Computed values

cubic Cs2AgBiCl6 by DFT-PBEsol -> static dielectric constant 14
Ti2PtAu in P4/mmm, no. 123 by MS-PBEl -> density of states within about 0.2 eV of the Fermi level 1.052 states/eV per atom, mean Fermi velocity 3.916 10⁵ m/s
AgCuAl2Se4 in I-4 by hybrid DFT (HSE06) (remark: without LO-TO splitting) -> highest zone-center phonon 369 cm-1
HfAgCu4 in F-43m, no. 216 by hybrid DFT (HSE06) (remark: without LO-TO splitting) -> highest zone-center phonon 317 cm-1
Ca2AuBi in Immm by HISS -> volume 28 Å³/atom
TaNbAu in P4/nmm, no. 129, in the TaNbPd lattice by DFT-PBEsol -> resistivity from phonons at 300 K (in the basal plane) 17.11 μΩ cm, resistivity from phonons at 300 K (along c) 21.28 μΩ cm, electron-phonon coupling constant λ 0.464, electrons' mean free path at 300 K 6.787 nm
TaNb3V6Al2 in R3m, no. 160 by BEEF-vdW -> volume 15 Å³/atom
VNb2 in Cmmm, no. 65 by DFT-PBEsol -> lowest optical phonon at the zone centre (negative if imaginary) 118.3 cm⁻¹
IrLiIn2 in Fm-3m, no. 225 by BEEF-vdW -> volume 18 Å³/atom [lab value: volume = 16.88 Å³/atom (diffraction)]
KMgRhH6 in F-43m, no. 216 by MACE-MPA-0 (machine-learned potential) (remark: without LO-TO splitting) -> highest zone-center phonon 1866 cm-1
Ca2SeH2 in I4/mmm, no. 139, in the Sr2SeH2 lattice by hybrid DFT (HSE06) -> calculated smallest direct gap 2.906 eV
BaIn2 in P63/mmc, no. 194 by DFT-PBEsol -> volume 31 Å³/atom